Calculated properties

Cs2GeClBr5 [I4mm]
functional: HSE
volume: 36.1 Å³ per atom

SrAgAl₃Ga₃ [No. 99]
functional: HSE
volume: 20.6 Å³ per atom

IrO2 [P42/mnm]
functional: GGA-PBEsol
volume: 10.5 Å³ per atom
experimental value: volume = 10.68 Å³/atom (diffraction)

Pb₃CdSnTe₅ [No. 160]
functional: r²SCAN
volume: 32.9 Å³ per atom